{"compound": "Au2AgPd(11-20)", "space_group": "P-6m2", "system": "7.2 Å film", "method": "r²SCAN", "work function [eV]": 4.7}
{"compound": "Mg2Pb(111)", "space_group": "Fm-3m", "system": "12.0 Å film", "method": "GGA-PBEsol", "work function [eV]": 3.4}
{"compound": "NiCuAl2", "space_group": "P4/mmm", "system": "(110) surface, 6.1 Å film", "method": "GGA-PBEsol", "work function [eV]": 4.7}
{"compound": "LiB2C4(010)", "space_group": "Amm2", "system": "3.9 Å film", "method": "GGA-PBEsol", "work function [eV]": 5.2}
{"compound": "HfTaSe4", "space_group": "C2/m", "system": "two-dimensional structure, 1 layer", "method": "optB88-vdW", "work function [eV]": 5.0}
{"compound": "Ta2Si(101)", "space_group": "I4/mcm", "system": "5.8 Å film", "method": "GGA-PBEsol", "work function [eV]": 4.0}
{"compound": "dhcp Co(0001)", "system": "6.0 Å film", "method": "r²SCAN", "work function [eV]": 5.1, "measured": "Co (hcp, P63/mmc): work function 5.1 eV ((0001) face, 300 K, photoemission)"}
{"compound": "ordered NiGe0.5Si0.5(110)", "space_group": "Pmm2", "system": "4.5 Å film", "method": "GGA-PBEsol", "work function [eV]": 4.9}
{"compound": "nickeline (NiAs)", "space_group": "P63/mmc", "system": "(11-20) surface, 5.4 Å film", "method": "r²SCAN", "work function [eV]": 4.9}
{"compound": "NbSSe", "space_group": "R3m", "system": "sheet, 4 layers", "method": "vdW-DF", "remark": "doubtful", "work function [eV]": 5.8}
{"compound": "TaWO4(110)", "space_group": "I41md", "system": "9.8 Å film", "method": "r²SCAN", "work function [eV]": 5.0}
{"compound": "ScCuSi(10-10)", "space_group": "P-62m", "system": "11.0 Å film", "method": "PW91", "work function [eV]": 2.8}